DFT results

Calculations on PdAuSn4Sb4 (C222, No. 21) with DFT-LDA (remark: doubtful: it includes the strain energy of another functional's geometry) yield an E_f of -0.10 eV per atom.
With DFT (PBEsol), we obtain for a freestanding sheet of Mo2Te3S (remark: doubtful) a VBM depth below vacuum of 5.22 eV.
Calculations on Sr2InMnGe2 (Pnma) with DFT (PBE) yield a max. atomic spin moment m_s of 3.480 μB.
Calculations on La2ScAlO6 (I4/m, No. 87) (+1.5% (100) biaxial strain, out-of-plane dimension fixed) with DFT (PBEsol) yield an electron band mass of 0.69 m₀.
Calculations on PbSrTi2O6 (P4/mmm, No. 123) (at 5 GPa) with WC yield a directional harmonic mean hole mass ⟨1/m_h*⟩⁻¹ of 0.478 m₀.
Calculations on Sc5AlN6 (P4/mmm, No. 123) with DFT (PBEsol) (remark: without LO-TO splitting) yield a top zone-centre optical mode of 749 cm⁻¹.
With revTPSS, we obtain for Mg4ZnO5 (I4/m) (+2% biaxial strain in the (001) plane) a computed band gap of 3.12 eV.
With PET-MAD-S 1.6 (machine-learned potential), we obtain for AgLiSb2F12 (R-3m, No. 166) (at 7.5 GPa) a cell volume per atom of 14.9 Å³ per atom.
Calculations on W2MoN3 (Amm2, No. 38) (+2% biaxial strain parallel to (001)) with WC yield a DOS within ~0.2 eV of E_F of 0.550 states/eV per atom.
Calculations on epsilon-Cu3Sn (Pmmn, No. 59) (uniaxial strain ∥ [001]: -1%) with PET-OMAD-S (machine-learned potential) yield a ΔE vs. the undeformed cell of 0.336 meV/atom and a stress along the uniaxial loading direction (positive for tension) of -0.795 GPa.
Calculations on Nb3MoS7Se (P3m1, No. 156) with revPBE (remark: doubtful) yield a DOS within ~0.4 eV of E_F of 0.522 states/eV per atom.
With DFT-LDA, we obtain for BiCuSeO (P4/nmm) (-2% biaxial strain in the (110) plane) (remark: doubtful: the gap is so narrow that the bands may be inverted) a directional harmonic mean hole mass ⟨1/m_h*⟩⁻¹ of 0.391 m₀. Experimentally, unstrained BiCuSeO (P4/nmm) has a hole mass of 0.6 m_e (powder).
With DFT (PBEsol), we obtain for Ag2GaAlO4 (C2/m, No. 12) (lattice fixed to that of Na2GaAlO4) a computed band gap of 0.30 eV.
With DFT (PBEsol), we obtain for cobalt digermanide (Cmce, No. 64) (at 4 GPa) a DOS within ~0.4 eV of E_F of 0.390 states/eV per atom.
With DFT (PBE), we obtain for SmPr2Ni4Sn4 (Immm, No. 71) an E_f of -0.52 eV per atom.
Calculations on Li2NbBiO6 (R-3, No. 148) with HSE06@PBE yield a computed band gap of 2.99 eV.
With r2SCAN meta-GGA, we obtain for FeNbAs2Cl2 (P-6m2, No. 187) (opposite spins on successive (0001) layers) a magnetic moment of 0.00 Bohr magnetons per atom.
With PBE+D3(BJ), we obtain for 3R-niobium diselenide (-4.5% (0001) biaxial strain, out-of-plane dimension fixed) a DOS within ~0.2 eV of E_F of 0.818 states/eV per atom, an average band velocity magnitude at E_F of 2.611 10⁵ m/s, a ΔE vs. the undeformed cell of 58.25 meV/atom and a half-trace of the in-plane stress tensor (compression negative) of -10.63 GPa.
Calculations on Ta2NbC3 (P-3m1, No. 164) with DFT-LDA yield a cell volume per atom of 10.8 Å³ per atom.
Calculations on PbAl2HfO6 (P4/mmm, No. 123) with DFT (PBEsol) yield an electron band mass of 0.48 m₀.
Calculations on zinc dichloride (P-3m1, No. 164) with rev-vdW-DF2 (remark: without LO-TO splitting) yield a top zone-centre optical mode of 251 cm⁻¹.
With PW91, we obtain for MnTaP2 (P-3m1, No. 164) a DOS within ~0.2 eV of E_F of 0.554 states/eV per atom, an average band velocity magnitude at E_F of 3.204 10⁵ m/s, a spin polarisation in the vicinity of the Fermi level of -12.50 % and a max. atomic spin moment m_s of 1.979 μB.
Calculations on a freestanding sheet of NbCoTe2 (biaxial strain ε_∥ = -1%) with r2SCAN meta-GGA yield a computed band gap of 0.00 eV.
Calculations on InGaAlAs3 (P3m1, No. 156) (-4.5% biaxial strain parallel to (0001)) with DFT (PBE) yield an out-of-plane strain ε_⊥ for the (0001) orientation of 2.218 %.